DFT results

| compound | space group | system | method | computed band gap [eV] | lab value |
|---|---|---|---|---|---|
| BaCuTeF | P4/nmm | on the r2SCAN structure | r²SCAN0 | 2.83 | band gap = 2.3 eV |